SiGe (space group P63/mmc) by PBEsol => crystallographic density D_x 4.714 g/cm^3, mean NN distance 2.610 angstrom, unit cell dimension a 3.759 angstrom, c 5.799 angstrom, shortest distance between silicon and a neighbouring atom 2.610 angstrom
MnP-type FeAs (space group Pnma) by PBEsol (remark: not the ground state) => crystallographic density D_x 8.448 g/cm^3, mean NN distance 2.294 angstrom, unit cell dimension a 5.341 angstrom, lattice parameter b 3.252 angstrom, c 5.919 angstrom, shortest distance between iron and a neighbouring atom 2.294 angstrom [experiment: density = 7.83 g/cm³, a = 5.44, b = 3.371, c = 6.026 Å (diffraction, on the paper's own axes)]